First-principles data

formula, space group, case, measured, functional, remark, result
TaCoW2, F-43m, -, -, DFT-PBEsol, not the ground state, volume 14.9 Å³ per atom
SnO, -, freestanding sheet, -, DFT-PBE, -, theoretical band gap E_g 3.00 eV
TiGeSi4N8, Pm, -, -, PET-MAD-S 1.6 (machine-learned potential), -, bulk elastic modulus 207 GPa
MoCSi, I4mm, -1.6% biaxial strain in the (001) plane, -, PET-OMat-S (machine-learned potential), without LO-TO splitting, highest Γ-point phonon frequency 450 cm^-1
monoclinic HfO2, P21/c, -, volume 11.53 Å³/atom (diffraction), DFT-PBEsol, -, volume 11.4 Å³ per atom
Co3Fe, Pm-3m, -, -, DFT-PBE, -, bulk elastic modulus 201 GPa
ordered Mg0.75Zn0.25O, Imm2, uniaxial strain ε = +1% along [100], -, DFT-PBE, -, m_e* 0.31 m_0
LiH2AlCO5, Imma, -, -, HSE06@PBE, -, theoretical band gap E_g 7.46 eV
BiScSe2Te, -, freestanding sheet, -, DFT-PBEsol, -, theoretical minimum direct energy gap 1.662 eV
CrAl5, P6322, under biaxial strain of -0.75% in the (0001) plane, -, DFT-PBE, -, lattice constant a 4.793 Å; c 8.786 Å; ρ_calc 3.551 g/cm3; average distance from each atom to its closest neighbor 2.711 Å; minimum first-shell coordination distance d_min of Cr 2.706 Å; maximum first-shell Cr–neighbour separation r_max 2.767 Å
Lu2FeGa8, P4/mmm, -, -, DFT (r2SCAN), -, formation energy per atom -0.40 eV atom⁻¹
Co3Pd3In2Sn2, Pmm2, -, -, DFT-PBEsol, -, magnetic moment per atom 0.25 Bohr magnetons per atom
Li6PBi, P-6m2, under biaxial strain of +0.75% in the (0001) plane, -, DFT-PBE, -, strain energy 0.551 meV per atom; mean in-plane normal stress in the tension-positive convention 0.684 GPa
Ba2CuWO6, I4/mmm, -, -, RPBE, -, D(E) averaged from about 0.2 eV below to about 0.2 eV above E_F 0.261 states/eV per atom; maximum spin magnetic moment on a single atom 0.000 Bohr magnetons
MoAg, P4/mmm, under biaxial strain of -1.2% in the (001) plane, -, AM05, -, theoretical band gap E_g 0.00 eV
alpha′-Ag3In, Pm-3m, +0.5% biaxial strain in the (110) plane, unstrained Ag3In (Pm-3m): volume 17.79 Å³/atom (diffraction), DFT-PBEsol, -, volume 17.8 Å³ per atom